{"compound": "ZnCd2Hg3S3Te3", "space_group": "Cm", "system": "+0.5% biaxial strain in the (001) plane", "method": "r2SCAN meta-GGA", "cell volume per atom [Å3/atom]": 29.5}
{"compound": "Bi2Te3-type diindium tritelluride", "method": "DFT-LDA", "cell volume per atom [Å3/atom]": 29.3, "lab value": "In2Te3 (F-43m): volume = 35.18 Å³/atom (diffraction)"}
{"compound": "body-centered cubic wolfram", "method": "r2SCAN meta-GGA", "cell volume per atom [Å3/atom]": 16.0, "lab value": "volume = 15.85 Å³/atom (diffraction)"}
{"compound": "Sr2TiNbO6", "space_group": "P4/mmm", "method": "BLYP", "cell volume per atom [Å3/atom]": 13.3}
{"compound": "VMoO5", "space_group": "I4mm", "method": "revPBE", "cell volume per atom [Å3/atom]": 16.9, "lab value": "VMoO5 (P4/n): volume = 13.30 Å³/atom (diffraction)"}
{"compound": "Al4P2AsSb", "space_group": "P-42m", "method": "DFT-LDA", "cell volume per atom [Å3/atom]": 22.5}
{"compound": "AlB2-type MgB2", "space_group": "P6/mmm", "system": "+1.5% uniaxial strain along [1-100]", "method": "PBE+D4", "cell volume per atom [Å3/atom]": 9.5, "lab value": "unstrained MgB2 (P6/mmm): volume = 9.68 Å³/atom (diffraction)"}
{"compound": "Cd4SnSiO8", "space_group": "I-4", "method": "DFT (PBE)", "cell volume per atom [Å3/atom]": 15.1}
{"compound": "ThCr2Si2-type LaPd2As2", "method": "DFT (PBEsol)", "cell volume per atom [Å3/atom]": 19.0}
{"compound": "periclase (magnesia)", "method": "revTPSS", "cell volume per atom [Å3/atom]": 9.4, "lab value": "volume = 9.31 Å³/atom (296 K, diffraction)"}
{"compound": "PtPd2", "space_group": "I4/mmm", "system": "uniaxially strained by -2% along [100]", "method": "DFT (PBE)", "cell volume per atom [Å3/atom]": 15.3}
{"compound": "trigonal tellurium", "space_group": "P3121", "system": "uniaxially strained by -2.25% along [11-20]", "method": "DFT (PBE)", "cell volume per atom [Å3/atom]": 34.2, "lab value": "unstrained Te (P3121): volume = 33.94 Å³/atom (diffraction)"}